Computed values

formula & symmetry & system & functional & volume [Å³/atom] & experiment \\
\hline
Gd$_x$Y$_{1-x}$TaO$_4$ (x = 0.375) & C2/c & random substitutional alloy & r2SCAN & 12.4 & - \\
tsumoite (BiTe) & - & - & r2SCAN+rVV10 & 34.9 & volume = 33.89 Å³/atom (diffraction) \\